First-principles data

- tantalum tungsten vanadium phosphide (Ta2WVP4) (space group P3m1, no. 156): DFT-PBE mean density of states in a window of roughly ±0.4 eV centred on EF 0.316 states/eV per atom
- Ta2PdS6 (space group C2/m): DFT (LDA) V/N 18 Å³/atom [lab value: volume 19.25 Å³/atom (diffraction)]
- PtPdGeSi (space group Pmn21, no. 31): DFT-PBEsol a-axis length 3.570 Å, unit-cell edge length b 5.696 Å, cell parameter along the c axis 6.063 Å, mass per unit volume 10.84 g cm⁻³, mean nearest-neighbour distance 2.451 Å, shortest interatomic distance 2.421 Å
- titanium vanadium cobalt silicide (TiVCo2Si2) (space group P21/m, no. 11), (010) slab, 3.6 Å thin film: DFT-PBE mean density of states in a window of roughly ±0.2 eV centred on EF 0.914 states/eV per atom
- RuFe2Ni3 (space group P4/mmm), (110) surface, 5.3 Å film: DFT-PBEsol mean density of states in a window of roughly ±0.2 eV centred on EF 1.099 states/eV per atom, spin polarization near EF -33.50 %, maximum local spin moment 2.933 μB
- Al2Cl3F3 (space group Fmmm, no. 69): DFT-PBEsol formation enthalpy -2.4 eV/atom
- hcp Tl, substitutional indium dopant (In_{Tl}), biaxial ε∥ = -1% on (0001), doping level 1/36: SevenNet-0 (machine-learned potential) substitution energy 0.0 eV
- lithium gold iodide (LiAuI4) (space group P21/c, no. 14), two-dimensional crystal, 1L: PBE+D3(BJ) cleavage energy Ecl 0.3 J m⁻²
- Hf2TiNbN4 (space group P2/m): DFT-PBE a-axis length 5.407 Å, unit-cell edge length b 3.154 Å, cell parameter along the c axis 5.468 Å
- indium gallium aluminum arsenide (InGa3AlAs5) (space group Cm, no. 8), neutral gallium vacancy (V_{Ga}) (site 3 of 3), 30-atom supercell, referenced to the pure elements: PBEsol+D3(BJ) (remark: doubtful: it includes the strain energy of another functional's geometry) formation energy E_f 3.7 eV
- stishovite (SiO2) (space group P42/mnm), N substituting for O, 1 in 16: PBE+D3(BJ) (remark: doubtful: it includes the strain energy of another functional's geometry) substitution energy 4.1 eV
- (10-10)-oriented Ge3Si surface (space group P63mc, no. 186), slab thickness 13.7 Å, H-passivated: DFT-PBEsol calculated energy gap 0.6 eV